Simulation summary

In the lab, Ba2Nb5O9 (P4/mmm) shows a volume of 13.29 Å³/atom (diffraction).
Task: estimate the SevenNet-l3i5 (machine-learned potential) result for tetragonal Ba2Nb5O9 (space group P4/mmm).
Answer: atomic volume 13.9 A^3/atom